Computed values

Ag2KS4Sb (I-42m)
functional: DFT (LDA)
average volume per atom: 24 Å^3/atom
measured: volume = 25.01 Å³/atom (diffraction)

3C-SiC (F-43m)
functional: r2SCAN+D3
C33: 418 GPa
C44: 266 GPa
C66: 266 GPa
measured: C44 = 251 GPa (3C, Brillouin spectroscopy)

trippkeite copper(II) metaarsenite
functional: B3LYP
isotropic shear modulus: 12.0 GPa
isotropic Young's modulus: 28.7 GPa
effective isotropic Poisson ratio: 0.195
C11: 11.0 GPa
C12: 5.5 GPa
C13: 5.9 GPa

cubic tin telluride
functional: revPBE
a: 6.465 Å
measured: a = 6.327 Å (cubic, 298 K)

defect chalcopyrite zinc thiogallate
functional: r2SCAN+D3
average volume per atom: 21 Å^3/atom

Sr(NO3)2 (Pa-3)
functional: HSE06+D3
E_form: -1.1 eV/atom
measured: formation enthalpy = -982.36 kJ/mol (single crystal, 298.15 K)

rock-salt YbS (Fm-3m)
functional: r2SCAN+rVV10
average volume per atom: 21 Å^3/atom
measured: volume = 22.87 Å³/atom (diffraction)

rock-salt NaBr (Fm-3m), on the r2SCAN+rVV10 structure
functional: hybrid DFT (HSE06)
calculated band-gap energy: 5.5 eV
measured: band gap = 7.5 eV (rock-salt, approximate)

rhombohedral titanium trifluoride
functional: RPBE
E_form: -3.3 eV/atom
measured: formation enthalpy = -343.1 kcal/mol (298 K)

kesterite-type CZTS, on the r2SCAN structure
functional: mBJ
calculated band-gap energy: 0.8 eV

Cr5Si3 (I4/mcm)
functional: AM05
Cr spin moment: 0.00 μ_B
Si spin moment: 0.00 μ_B

rock-salt EuTe (Fm-3m)
functional: BLYP
net magnetization: 3.5 μB per atom